NbZr3C4 (R-3m, rhombohedral) was studied in phonons alone in r2SCAN, at 300 K, where its electron λ_mfp (300 K, r2SCAN, any SOC correction applied) equals 4.8 nm and its intrinsic (phonon-limited) resistivity ρ at room temperature equals 36.96 uOhm cm. Within phonons alone in r2SCAN, at 300 K, GaZr2 (I4/mcm, tetragonal) is found to have an electron λ_mfp (300 K, r2SCAN, any SOC correction applied) of 3.4 nm and a phonon-limited electrical resistivity at room temperature (r2SCAN, including any spin-orbit correction) of 38.75 uOhm cm. Nb4GeC2 (Cmcm, orthorhombic) was studied in phonons alone in r2SCAN, at 300 K, where its electron λ_mfp (300 K, r2SCAN, any SOC correction applied) equals 4.1 nm and its phonon-limited electrical resistivity at room temperature (r2SCAN, including any spin-orbit correction) equals 47.50 uOhm cm. rock-salt ScSe was studied in phonons alone in r2SCAN, at 300 K, where its electron λ_mfp (300 K, r2SCAN, any SOC correction applied) equals 1.8 nm and its phonon-limited electrical resistivity at room temperature (r2SCAN, including any spin-orbit correction) equals 55.80 uOhm cm. epsilon-SnCu3 (Pmmn, orthorhombic) was studied in the Boltzmann equation for a metal (on r2SCAN's electron-phonon coupling, with PBEsol's spin-orbit correction), where its electron λ_mfp (300 K, r2SCAN, any SOC correction applied) equals 16.0 nm, its phonon-limited electrical resistivity at room temperature (r2SCAN, including any spin-orbit correction) equals 6.39 uOhm cm, its electrical resistivity of a square nanowire 8 nm wide at room temperature (r2SCAN, with any SOC correction) equals 15.9 uOhm cm, its electron Drude lifetime τD at room temperature from r2SCAN, with spin–orbit correction if any equals 13.9 fs, its resistivity anisotropy ρ_max/ρ_min equals 1.31 and its minimum eigenvalue of the electron-phonon resistivity tensor ρe-ph at room temperature equals 5.58 uOhm cm. Within phonons alone in r2SCAN, at 300 K, ZnSrBa (P4/nmm, tetragonal) is found to have an electron λ_mfp (300 K, r2SCAN, any SOC correction applied) of 5.6 nm and a phonon-limited electrical resistivity at room temperature (r2SCAN, including any spin-orbit correction) of 42.41 uOhm cm. NiBaGe (Pnma, orthorhombic) was studied in phonons alone in r2SCAN, at 300 K, where its electron λ_mfp (300 K, r2SCAN, any SOC correction applied) equals 3.7 nm and its intrinsic (phonon-limited) resistivity ρ at room temperature equals 128.08 uOhm cm. Within the Boltzmann equation for a metal (on r2SCAN's electron-phonon coupling, with PBEsol's spin-orbit correction), NaTl5Pb5 (Cm) is found to have an electron λ_mfp (300 K, r2SCAN, any SOC correction applied) of 2.1 nm, a phonon-limited electrical resistivity at room temperature (r2SCAN, including any spin-orbit correction) of 118.37 uOhm cm, an electrical resistivity of a square nanowire 8 nm wide at room temperature (r2SCAN, with any SOC correction) of 123.4 uOhm cm, an electron Drude lifetime τD at room temperature from r2SCAN, with spin–orbit correction if any of 3.1 fs, a resistivity anisotropy ρ_max/ρ_min of 1.49 and a minimum eigenvalue of the electron-phonon resistivity tensor ρe-ph at room temperature of 103.99 uOhm cm. TiScN2 (P4/mmm, tetragonal) was studied in phonons alone in r2SCAN, at 300 K, where its electron λ_mfp (300 K, r2SCAN, any SOC correction applied) equals 5.9 nm and its intrinsic (phonon-limited) resistivity ρ at room temperature equals 18.52 uOhm cm. GaCu2Ca2 (Immm, orthorhombic) was studied in phonons alone in r2SCAN, at 300 K, where its electron λ_mfp (300 K, r2SCAN, any SOC correction applied) equals 8.9 nm and its intrinsic (phonon-limited) resistivity ρ at room temperature equals 19.30 uOhm cm. Within phonons alone in r2SCAN, at 300 K, Ga3Dy (R-3m, rhombohedral) is found to have an electron λ_mfp (300 K, r2SCAN, any SOC correction applied) of 8.5 nm and a phonon-limited electrical resistivity at room temperature (r2SCAN, including any spin-orbit correction) of 31.67 uOhm cm. As measured, ZrSi (Pnma) has a resistivity of 49.4 μΩ cm (B27). alpha-ZrSi was studied in phonons alone in r2SCAN, at 300 K, where its electron λ_mfp (300 K, r2SCAN, any SOC correction applied) equals 17.1 nm and its intrinsic (phonon-limited) resistivity ρ at room temperature equals 19.72 uOhm cm. ordered Hf0.75Zr2.25O (R32, rhombohedral) was studied in the Boltzmann equation for a metal (on r2SCAN's electron-phonon coupling, with PBEsol's spin-orbit correction), where its electron λ_mfp (300 K, r2SCAN, any SOC correction applied) equals 4.4 nm, its intrinsic (phonon-limited) resistivity ρ at room temperature equals 106.23 uOhm cm, its electrical resistivity of a square nanowire 8 nm wide at room temperature (r2SCAN, with any SOC correction) equals 83.7 uOhm cm, its electron Drude lifetime τD at room temperature from r2SCAN, with spin–orbit correction if any equals 18.2 fs, its maximum-to-minimum directional resistivity ratio from r2SCAN with any spin-orbit coupling correction equals 2.36 and its r2SCAN electron-phonon resistivity at room temperature in the lowest-resistivity direction, including any SOC correction equals 65.43 uOhm cm. Ca7LaN3 (P3m1) was studied in phonons alone in r2SCAN, at 300 K, where its electron λ_mfp (300 K, r2SCAN, any SOC correction applied) equals 18.9 nm and its phonon-limited electrical resistivity at room temperature (r2SCAN, including any spin-orbit correction) equals 19.95 uOhm cm. Sc2Dy3S7 (C2/m, monoclinic) was studied in phonons alone in r2SCAN, at 300 K, where its electron λ_mfp (300 K, r2SCAN, any SOC correction applied) equals 8.4 nm and its intrinsic (phonon-limited) resistivity ρ at room temperature equals 78.03 uOhm cm. Within phonons alone in r2SCAN, at 300 K, GaCu3Se4 (I-42m, tetragonal) is found to have an electron λ_mfp (300 K, r2SCAN, any SOC correction applied) of 6.4 nm and a phonon-limited electrical resistivity at room temperature (r2SCAN, including any spin-orbit correction) of 29.83 uOhm cm. Within phonons alone in r2SCAN, at 300 K, B2 AgMg is found to have an electron λ_mfp (300 K, r2SCAN, any SOC correction applied) of 25.9 nm and a phonon-limited electrical resistivity at room temperature (r2SCAN, including any spin-orbit correction) of 3.75 uOhm cm. Mn5Si3-type Zr5Si3 (P63/mcm) was studied in phonons alone in r2SCAN, at 300 K, where its electron λ_mfp (300 K, r2SCAN, any SOC correction applied) equals 7.0 nm and its intrinsic (phonon-limited) resistivity ρ at room temperature equals 38.58 uOhm cm. ZrIrSi (Pnma) was studied in the Boltzmann equation for a metal (on r2SCAN's electron-phonon coupling, with PBEsol's spin-orbit correction), where its electron λ_mfp (300 K, r2SCAN, any SOC correction applied) equals 1.9 nm, its phonon-limited electrical resistivity at room temperature (r2SCAN, including any spin-orbit correction) equals 109.01 uOhm cm, its electrical resistivity of a square nanowire 8 nm wide at room temperature (r2SCAN, with any SOC correction) equals 98.1 uOhm cm, its electron mean free time in the Drude model at room temperature equals 6.09 fs, its maximum-to-minimum directional resistivity ratio from r2SCAN with any spin-orbit coupling correction equals 1.75 and its r2SCAN electron-phonon resistivity at room temperature in the lowest-resistivity direction, including any SOC correction equals 85.27 uOhm cm. Cu2ZrSi2 (I4/mmm, tetragonal) was studied in phonons alone in r2SCAN, at 300 K, where its electron λ_mfp (300 K, r2SCAN, any SOC correction applied) equals 14.7 nm and its intrinsic (phonon-limited) resistivity ρ at room temperature equals 26.03 uOhm cm. Within phonons alone in r2SCAN, at 300 K, GaTi2N MAX phase is found to have an electron λ_mfp (300 K, r2SCAN, any SOC correction applied) of 7.6 nm and a phonon-limited electrical resistivity at room temperature (r2SCAN, including any spin-orbit correction) of 21.92 uOhm cm. SnZnZr6 (Pm-3, cubic) was studied in the Boltzmann equation for a metal (on r2SCAN's electron-phonon coupling, with PBEsol's spin-orbit correction), where its electron λ_mfp (300 K, r2SCAN, any SOC correction applied) equals 2.4 nm, its phonon-limited electrical resistivity at room temperature (r2SCAN, including any spin-orbit correction) equals 71.43 uOhm cm, its electrical resistivity of a square nanowire 8 nm wide at room temperature (r2SCAN, with any SOC correction) equals 89.5 uOhm cm, its electron mean free time in the Drude model at room temperature equals 6.03 fs, its maximum-to-minimum directional resistivity ratio from r2SCAN with any spin-orbit coupling correction equals 1.00 and its r2SCAN electron-phonon resistivity at room temperature in the lowest-resistivity direction, including any SOC correction equals 71.43 uOhm cm. YZr4N4 (I4/m) was studied in phonons alone in r2SCAN, at 300 K, where its electron λ_mfp (300 K, r2SCAN, any SOC correction applied) equals 5.8 nm and its intrinsic (phonon-limited) resistivity ρ at room temperature equals 32.39 uOhm cm. Within the Boltzmann equation for a metal (on r2SCAN's electron-phonon coupling, with PBEsol's spin-orbit correction), BeHfSi (P63/mmc, hexagonal) is found to have an electron λ_mfp (300 K, r2SCAN, any SOC correction applied) of 30.3 nm, a phonon-limited electrical resistivity at room temperature (r2SCAN, including any spin-orbit correction) of 20.41 uOhm cm, an electrical resistivity of a square nanowire 8 nm wide at room temperature (r2SCAN, with any SOC correction) of 65.2 uOhm cm, an electron Drude lifetime τD at room temperature from r2SCAN, with spin–orbit correction if any of 58.9 fs, a resistivity anisotropy ρ_max/ρ_min of 1.27 and a minimum eigenvalue of the electron-phonon resistivity tensor ρe-ph at room temperature of 17.50 uOhm cm. Within the Boltzmann equation for a metal (on r2SCAN's electron-phonon coupling, with PBEsol's spin-orbit correction), TiNiIr2 (P4/mmm) is found to have an electron λ_mfp (300 K, r2SCAN, any SOC correction applied) of 9.0 nm, a phonon-limited electrical resistivity at room temperature (r2SCAN, including any spin-orbit correction) of 12.96 uOhm cm, an electrical resistivity of a square nanowire 8 nm wide at room temperature (r2SCAN, with any SOC correction) of 21.0 uOhm cm, an electron Drude lifetime τD at room temperature from r2SCAN, with spin–orbit correction if any of 15.3 fs, a resistivity anisotropy ρ_max/ρ_min of 1.69 and a minimum eigenvalue of the electron-phonon resistivity tensor ρe-ph at room temperature of 11.20 uOhm cm. Within phonons alone in r2SCAN, at 300 K, Nb2Si (I4/mcm, tetragonal) is found to have an electron λ_mfp (300 K, r2SCAN, any SOC correction applied) of 4.5 nm and an intrinsic (phonon-limited) resistivity ρ at room temperature of 43.96 uOhm cm. Zn9Ni3Sc (C2/m, monoclinic) was studied in phonons alone in r2SCAN, at 300 K, where its electron λ_mfp (300 K, r2SCAN, any SOC correction applied) equals 7.9 nm and its intrinsic (phonon-limited) resistivity ρ at room temperature equals 20.16 uOhm cm. Within the Boltzmann equation for a metal (on r2SCAN's electron-phonon coupling, with PBEsol's spin-orbit correction), AlHf3O (Cmcm, orthorhombic) is found to have an electron λ_mfp (300 K, r2SCAN, any SOC correction applied) of 4.2 nm, a phonon-limited electrical resistivity at room temperature (r2SCAN, including any spin-orbit correction) of 45.59 uOhm cm, an electrical resistivity of a square nanowire 8 nm wide at room temperature (r2SCAN, with any SOC correction) of 32.2 uOhm cm, an electron mean free time in the Drude model at room temperature of 8.6 fs, a maximum-to-minimum directional resistivity ratio from r2SCAN with any spin-orbit coupling correction of 5.08 and a r2SCAN electron-phonon resistivity at room temperature in the lowest-resistivity direction, including any SOC correction of 24.85 uOhm cm. Experimentally, CaSi2 (6-layer polytype, R-3m) has a resistivity of 56 μΩ cm (single crystal, 295 K). EuGe2-type CaSi2 was studied in phonons alone in r2SCAN, at 300 K, where its electron λ_mfp (300 K, r2SCAN, any SOC correction applied) equals 19.0 nm and its intrinsic (phonon-limited) resistivity ρ at room temperature equals 23.41 uOhm cm. Within the Boltzmann equation for a metal (on r2SCAN's electron-phonon coupling, with PBEsol's spin-orbit correction), CuGeAsTe (R3m, rhombohedral) is found to have an electron λ_mfp (300 K, r2SCAN, any SOC correction applied) of 8.4 nm, an intrinsic (phonon-limited) resistivity ρ at room temperature of 55.04 uOhm cm, an electrical resistivity of a square nanowire 8 nm wide at room temperature (r2SCAN, with any SOC correction) of 94.0 uOhm cm, an electron Drude lifetime τD at room temperature from r2SCAN, with spin–orbit correction if any of 15.4 fs, a maximum-to-minimum directional resistivity ratio from r2SCAN with any spin-orbit coupling correction of 1.49 and a r2SCAN electron-phonon resistivity at room temperature in the lowest-resistivity direction, including any SOC correction of 48.97 uOhm cm. Within the Boltzmann equation for a metal (on r2SCAN's electron-phonon coupling, with PBEsol's spin-orbit correction), Au4Pd2Sr (I4/mmm, tetragonal) is found to have an electron λ_mfp (300 K, r2SCAN, any SOC correction applied) of 16.6 nm, an intrinsic (phonon-limited) resistivity ρ at room temperature of 16.08 uOhm cm, an electrical resistivity of a square nanowire 8 nm wide at room temperature (r2SCAN, with any SOC correction) of 40.8 uOhm cm, an electron Drude lifetime τD at room temperature from r2SCAN, with spin–orbit correction if any of 22.4 fs, a maximum-to-minimum directional resistivity ratio from r2SCAN with any spin-orbit coupling correction of 2.13 and a r2SCAN electron-phonon resistivity at room temperature in the lowest-resistivity direction, including any SOC correction of 13.24 uOhm cm. Within phonons alone in r2SCAN, at 300 K, CsCl-type RuSi (Pm-3m, cubic) is found to have an electron λ_mfp (300 K, r2SCAN, any SOC correction applied) of 44.1 nm and a phonon-limited electrical resistivity at room temperature (r2SCAN, including any spin-orbit correction) of 4.55 uOhm cm.